Simulation summary

NbRh₃ [P6₃/mmc, hexagonal] was studied in TM (remark: doubtful: it includes the strain energy of another functional's geometry), where its heat of formation equals -0.54 eV atom⁻¹.
Within LDA+U, monoclinic NaNiO₂ ((001) in-plane biaxial strain of -0.75%) is found to have a largest local magnetic moment (spin contribution) of 1.024 μB. In experiments on unstrained NaNiO2 (monoclinic Jahn-Teller distorted layered structure, C2/m), the ordered moment is 1 μB (powder, for Ni, neutron diffraction).
Hg₇Se₅Te₂ [R3m, rhombohedral] was studied in MACE-MPA-0 (machine-learned potential) (remark: without LO-TO splitting), where its highest-frequency Γ mode without LO–TO splitting equals 157 cm^-1.
Nb₃WSe₆ [R3, rhombohedral] was studied in r2SCAN meta-GGA, where its ρ equals 7.536 g cm⁻³, its average nearest-neighbor distance equals 2.576 Å, its lattice parameter a equals 6.262 Å, its c-axis length equals 18.23 Å and its average distance from the Se site to its 4 nearest neighbors equals 2.602 Å.
Within BEEF-vdW, TiPd₂Cu₄ [C2/m, monoclinic] is found to have a computed Eg of 0.00 eV.
NaLaHf₂O₆ [R3, rhombohedral] was studied in HSE06 hybrid DFT (remark: doubtful), where its hole eff. mass (directional harmonic avg.) equals 4.264 m_0.
Within PET-MAD-S 1.6 (machine-learned potential), Mg₂Y₆N [Fm3̄m, cubic] is found to have a K0 of 56 GPa.
Within GGA-PBEsol, Pb₂Cu₂Cr₂TeS₅ [Pm, monoclinic] is found to have a V/N of 19.6 A^3/atom.